First-principles data

* orthorhombic Rh<sub>2</sub>CdGe<sub>3</sub> [Fmm2, orthorhombic]: LAK (remark: doubtful: it includes the strain energy of another functional's geometry) E<sub>form</sub> -0.13 eV per atom
* tetragonal Mn<sub>3</sub>CoCu<sub>2</sub>Al<sub>6</sub> [P4/mmm, tetragonal]: SevenNet-0 (machine-learned potential) Voigt–Reuss–Hill shear modulus 52.06 GPa, Hill-averaged Young's modulus 137.8 GPa, second-order elastic constant C<sub>11</sub> 203.6 GPa, second-order elastic constant C<sub>12</sub> 96.76 GPa, second-order elastic constant C<sub>13</sub> 116.4 GPa, second-order elastic constant C<sub>33</sub> 132.6 GPa
* B2 VMn: WC bulk modulus B<sub>0</sub> 272 GPa
* trigonal Co<sub>2</sub>PdSi<sub>6</sub> [P-3m1, trigonal]: DFT-PBE E<sub>form</sub> -0.38 eV per atom
* monoclinic Sn<sub>2</sub>GeSi<sub>3</sub>N<sub>8</sub> [Pm, monoclinic]: mBJ conduction-band effective mass 0.40 m_0
* hcp V: DFT-r2SCAN cell volume per atom 13.7 Å3/atom [expt.: V (Im-3m): volume 13.83 Å³/atom (diffraction)]
* zinc-blende Si<sub>0.5</sub>Ge<sub>0.5</sub> [F-43m, cubic]: DFT-PBE cell volume per atom 21.9 Å3/atom
* tetragonal AlCu [P4/mmm, tetragonal]: SevenNet-l3i5 (machine-learned potential) (remark: doubtful: it relaxed to a cell whose proportions differ from the given one's by over 8%) Voigt–Reuss–Hill shear modulus 24.18 GPa, Hill-averaged Young's modulus 67.73 GPa, second-order elastic constant C<sub>11</sub> 150.2 GPa, second-order elastic constant C<sub>12</sub> 93.06 GPa, second-order elastic constant C<sub>13</sub> 103.0 GPa, second-order elastic constant C<sub>33</sub> 126.2 GPa [expt.: AlCu (C2/m): Young's modulus 155 GPa]
* monoclinic TiNb<sub>2</sub>TaC<sub>4</sub> [P2/m, monoclinic], +3.6% uniaxial strain along [010]: DFT-r2SCAN (remark: without LO-TO splitting) highest-frequency Γ mode without LO–TO splitting 715 cm-1
* tetragonal Sr<sub>3</sub>Zr<sub>3</sub>In<sub>2</sub>C<sub>2</sub> [P-4m2, tetragonal]: DFT-r2SCAN E<sub>form</sub> -0.17 eV per atom
* tetragonal LaNi<sub>2</sub>SnSi [I4mm, tetragonal]: RPBE average DOS within approximately ±0.2 eV of the Fermi level 0.771 states/eV per atom
* CdSe [Fm-3m]: DFT-PBEsol average electron speed at the Fermi level 4.451 10⁵ m/s, Voigt–Reuss–Hill shear modulus 30.72 GPa, Hill-averaged Young's modulus 80.70 GPa, E − E<sub>ZB</sub> 94.37 meV/atom [expt.: CdSe (P63mc): shear modulus 15.3 GPa, Young's modulus 50 GPa]
* L21-TiNi<sub>2</sub>Al: WC E<sub>form</sub> -0.66 eV per atom
* ScSbSTe2 [R3m]: PET-OMat-S+D3(BJ) (machine-learned potential) Voigt–Reuss–Hill shear modulus 24.35 GPa, Hill-averaged Young's modulus 60.58 GPa, second-order elastic constant C<sub>11</sub> 76.60 GPa, second-order elastic constant C<sub>12</sub> 27.53 GPa, second-order elastic constant C<sub>13</sub> 21.36 GPa, second-order elastic constant C<sub>33</sub> 63.74 GPa
* hexagonal MoMnHgAl<sub>9</sub> [P-6m2, hexagonal]: DFT-PBE cell volume per atom 17.0 Å3/atom
* orthorhombic MgNiZn [Imma, orthorhombic], -2.25% uniaxial strain along [100]: DFT-PBE average DOS within approximately ±0.2 eV of the Fermi level 0.430 states/eV per atom